Computed values

Task: estimate the r²SCAN+SOC result for Hf6SnBi2 (P-62m) (P-62m order with 50% unlike pairs).
Answer: theoretical band gap 0.00 eV

Q: What does PBEsol+DMFT give for C11b Ti<sub>2</sub>Pd?
A: The largest lasting moment of a d shell in the paramagnet is 0.114 μB, the largest instantaneous moment of a d shell is 1.664 μB and the mass enhancement of the quasiparticles is 1.176.

Q: What does r²SCAN+rVV10 give for FeC<sub>6</sub>Si<sub>2</sub>N<sub>6</sub> (No. 164) (remark: without LO-TO splitting)?
A: The highest zone-center phonon is 2264 cm-1.

Task: estimate the r2SCAN result for intermetallic MnIrCoAl (No. 131).
Answer: density 10.92 g/cm³ and mean distance to the nearest neighbour 2.543 Å

Q: What does HSE06+D3(BJ) give for stibnite Sb<sub>2</sub>S<sub>3</sub> (No. 62) (-1.5% isotropic strain within the (100) plane)?
A: The theoretical smallest direct gap is 1.927 eV.
In the lab, unstrained Sb2S3 (Pnma) shows a smallest direct gap of 1.72 eV (single crystal, optical absorption).

Task: estimate the PBEsol result for La2Ru3CoGa4 (P-4m2).
Answer: volume 17.9 Å³/atom

Q: What does MS2 give for CdSe (Fm-3m) (-1.5% uniaxial strain along [001])?
A: The volume is 22.6 Å³/atom.
Experimentally, unstrained CdSe (P63mc) has a volume of 28.05 Å³/atom (diffraction).

Task: estimate the EV93 result for intermetallic GdNiPb<sub>2</sub> (No. 129) (fixed GdNiSb<sub>2</sub> cell).
Answer: density of states within about 0.2 eV of the Fermi level 0.655 states/eV per atom, spin polarisation near the Fermi level -16.51 % and largest spin moment on one atom 6.792 μB

Q: What does PBEsol give for VO<sub>2</sub>(R) (-1.5% [110] uniaxial strain)?
A: The volume is 9.5 Å³/atom.
In the lab, unstrained VO2 (P42/mnm) shows a volume of 9.77 Å³/atom (diffraction).

Q: What does TASK give for lead cadmium sulfide (PbCd<sub>4</sub>S<sub>5</sub>) (No. 160)?
A: The theoretical smallest direct gap is 2.728 eV.

Task: estimate the r2SCAN result for BaSrCaFeO<sub>6</sub> (No. 129).
Answer: volume 13.4 Å³/atom

Task: estimate the SCAN+rVV10 result for Ta<sub>3</sub>Si<sub>4</sub>Ge<sub>2</sub> (No. 5).
Answer: density of states within about 0.2 eV of the Fermi level 0.355 states/eV per atom

Q: What does PBEsol give for strontium calcium lutetium oxide (SrCaLu<sub>4</sub>O<sub>8</sub>) (No. 38)?
A: The formation energy is -3.42 eV/atom.

Q: What does r²SCAN-L give for Zr2Cr2CN3 (Imm2) (on the lattice of Zr2Mo2CN3)?
A: The magnetic moment is 0.29 μB/atom.

Task: estimate the optB88-vdW result for Mg<sub>2</sub>ZnHgSSe<sub>3</sub> (No. 6) (P = 4 GPa).
Answer: hole mass (harmonic mean over directions) 0.323 m_e

Q: What does PBEsol+DMFT give for intermetallic Cd<sub>3</sub>Y<sub>4</sub>Fe<sub>2</sub> (No. 10) (fixed Mg<sub>3</sub>Y<sub>4</sub>Fe<sub>2</sub> cell)?
A: The largest lasting moment of a d shell in the paramagnet is 1.378 μB, the largest instantaneous moment of a d shell is 2.137 μB and the mass enhancement of the quasiparticles is 2.222.

Task: estimate the MACE-MPA-0+D3(BJ) (machine-learned potential) result for HgMg4Se2Te3 (R3m) (+1.6% uniaxial strain along [11-20]).
Answer: volume 30.8 Å³/atom

Q: What does r²SCAN+rVV10 give for niobium tin germanide (Nb<sub>2</sub>Sn<sub>3</sub>Ge) (No. 43)?
A: The density of states within about 0.4 eV of the Fermi level is 0.487 states/eV per atom.

Q: What does r2SCAN give for calcium vanadium oxide (Ca<sub>2</sub>VO<sub>3</sub>) (No. 71) (remark: doubtful)?
A: The electron effective mass is 1.41 m_e.

Task: estimate the PBEsol result for Ce<sub>3</sub>LuTe<sub>2</sub>SeS (No. 6) (fixed La<sub>3</sub>LuTe<sub>2</sub>SeS cell).
Answer: theoretical band gap 0.00 eV

Task: estimate the HSE06 result for barium zinc selenide (Ba<sub>3</sub>ZnSe<sub>4</sub>) (No. 167).
Answer: volume 32.7 Å³/atom

Q: What does PBEsol+U give for GdAuOSe (No. 129)?
A: The largest spin moment on one atom is 6.853 μB.

Q: What does HISS give for uranium cobalt silicide (UCo<sub>5</sub>Si<sub>3</sub>) (No. 123) (+2.25% isotropic strain within the (001) plane)?
A: The magnetic moment is 0.99 μB/atom.

Task: estimate the PBEsol result for lanthanum yttrium arsenide (LaY<sub>5</sub>As<sub>6</sub>) (No. 12) (+1% isotropic strain within the (010) plane).
Answer: volume 24.9 Å³/atom